| Formula | Space group | Case | Functional | Remark | Result | expt. |
|---|---|---|---|---|---|---|
| AlBNSb | Pmm2, orthorhombic | - | DFT (PBEsol) | - | volume per atom 14.4 Å³ per atom | - |
| FeSi-type RuSi | P213, cubic | - | DFT (PBEsol) | - | Poisson's ratio (Hill) 0.294; longitudinal wave velocity of the polycrystalline aggregate 6.721 km/s; polycrystalline transverse sound velocity 3.627 km/s; elastic-constant Debye temperature TD 513.4 K | - |
| In4AlP5 | R3m | - | GFN1-xTB (tight binding) | - | frequency of the lowest Γ-point optical mode (negative values denote imaginary frequencies) 34.82 1/cm | - |
| wurtzite GaP | - | (0001) plane strained biaxially by -1% | DFT (PBE) | - | hole conductivity effective mass (directional harmonic mean) 0.250 m0; strain-induced change in total energy 2.485 meV per atom; ⟨σ∥⟩ (tension positive) -1.945 GPa | unstrained GaP (zincblende, F-43m): hole mass 0.5 m_e (300 K) |
| BaSrTi2O6 | Amm2, orthorhombic | (001) plane strained biaxially by +1.2% | DFT (r2SCAN) | without LO-TO splitting | ω_max(Γ) 687 1/cm | - |
| MgCdZn2O4 | Pm | - | MACE-MPA-0 (machine-learned potential) | - | E_form -1.74 eV per atom | - |
| SnGeSSe3 | P3m1 | - | r²SCAN+D3(BJ) | - | volume per atom 23.8 Å³ per atom | - |
| HfTiN2 | P-6m2, hexagonal | - | DFT (PBE) | - | E_form -1.64 eV per atom | - |
| CuFeOS | P3m1, trigonal | - | DFT (PBE) | not the ground state | E_form -0.49 eV per atom | - |
| ZrPd2NiGe4 | Pm, monoclinic | - | DFT (PBEsol) | - | D(E) averaged from about 0.2 eV below to about 0.2 eV above EF 0.480 states/eV per atom | - |
| Cd3HgSeSTe2 | P3m1, trigonal | - | MACE-MPA-0 (machine-learned potential) | - | volume per atom 32.6 Å³ per atom | - |
| Ge4SSe3 | P21, monoclinic | +2.4% [010] uniaxial strain, lateral dimensions fixed | HSE06@PBE | - | computed band gap Eg 1.49 eV | GeS0.25Se0.75 (alloy, Pnma): band gap 1.27 eV (nanostructure, diffuse reflectance) |
| Rb4Si2GeCS2 | Cm | +2.4% uniaxial strain along [100] | DFT (PBE) | - | volume per atom 29.5 Å³ per atom | - |
| ThSi | Pm-3m, cubic | - | DFT (PBEsol) | - | D(E) averaged from about 0.2 eV below to about 0.2 eV above EF 1.431 states/eV per atom; mean carrier speed at the Fermi energy 3.752 10⁵ m/s; ΔE relative to Pnma 299.7 meV per atom | - |
| CdI2-type ZrSe2 | - | same cell size and shape as SnSe2 | SevenNet-l3i5+D3(BJ) (machine-learned potential) | - | Hill shear modulus 17.38 GPa; VRH-averaged elastic modulus E 42.63 GPa; C11 83.38 GPa; C12 20.79 GPa; C13 7.67 GPa; C33 29.16 GPa | - |
| InGaTe2 | C2/m, monoclinic | - | r²SCAN+D3(BJ) | doubtful | mean carrier speed at the Fermi energy 8.421 10⁵ m/s | - |